Simulation summary

At the GGA-PBEsol level, LiNbO3 (LN) (space group P4/mbm) shows a volume of 11 Å³ per atom. In experiments on LiNbO3 (R3c), the volume is 10.63 Å³/atom (293 K, diffraction).
According to PET-OMat-S (machine-learned potential), Y2HgP2Br2 (space group R3m) has a formation energy of -1.1 eV per atom.
At the HSE06 hybrid DFT level, a sheet of AgGaBr4 shows an ionization energy of 7.1 eV.
According to GGA-PBEsol, BaFCl (space group P4/nmm) (biaxially strained by -1.5% in the (100) plane) (remark: without LO-TO splitting) has a highest zone-center phonon of 289 cm⁻¹.